B2 CuZn, +2% biaxial strain in the (111) plane / DFT-PBEsol / product of resistivity and electron mean free path in the ab plane: 7.140 10⁻¹⁶ Ω m² / c-axis resistivity–mean free path product: 7.035 10⁻¹⁶ Ω m² / E_strained − E_unstrained: 8.011 meV atom⁻¹ / mean in-plane stress σ∥ (positive = tensile): 5.286 GPa
Mg6SbAs3 in Cm / DFT-PBEsol / longitudinal acoustic velocity (polycrystalline average): 4.715 km s⁻¹ / aggregate shear-wave velocity VS: 2.417 km s⁻¹ / Debye temperature from elastic wave velocities: 286.8 K
In2BP3 in I-4m2 / DFT-PBE / bulk modulus B: 79 GPa
ordered Ge0.5Si0.5C in P-4m2, -1% uniaxial strain along [001] / vdW-DF-cx / hole effective mass (harmonic mean over directions): 0.409 m0 / E_strained − E_unstrained: 0.969 meV atom⁻¹ / σ (uniaxial, tension positive): -2.698 GPa
stannite Cu2ZnGeS4 in I-42m / DFT-PBEsol / elastic constant C33: 114.9 GPa / elastic constant C44: 50.06 GPa / ν_VRH: 0.317 / longitudinal acoustic velocity (polycrystalline average): 5.457 km s⁻¹ / aggregate shear-wave velocity VS: 2.827 km s⁻¹ / Debye temperature from elastic wave velocities: 358.2 K [expt.: Debye temperature = 340 K (polycrystal, from elastic constants, from ultrasonic pulse-echo speeds of sound)]
rock-salt HfN, +2% uniaxial strain along [001] / DFT-r2SCAN / lowest Γ-point phonon frequency excluding acoustic modes (imaginary reported as negative): 436.6 cm-1
TiRuNiAl in P4mm / DFT-PBE (remark: doubtful: it includes the strain energy of another functional's geometry) / formation enthalpy: -0.66 eV atom⁻¹
Au2AgIn in P3m1 / DFT (LDA) / cell volume per atom: 17.7 Å³ per atom
WP in I41md / DFT-PBEsol / bulk modulus B: 261 GPa
Pd2CuAu in P3m1 / PET-OMat-S (machine-learned potential) / cell volume per atom: 15.2 Å³ per atom
zinc-blende BAs, +3% biaxial strain in the (001) plane / DFT-PBEsol / density: 5.002 g/cm³ / average nearest-neighbor distance ⟨dNN⟩: 2.100 angstrom / minimum first-shell distance around B: 2.100 angstrom / maximum first-shell bond length around boron: 2.100 angstrom / strain component in the direction normal to (001): -1.595 % [expt.: unstrained BAs (F-43m): density = 5.22 g/cm³]
ordered KI0.75Cl0.25 in Pm-3m / DFT-PBEsol / average electron effective mass: 0.35 m0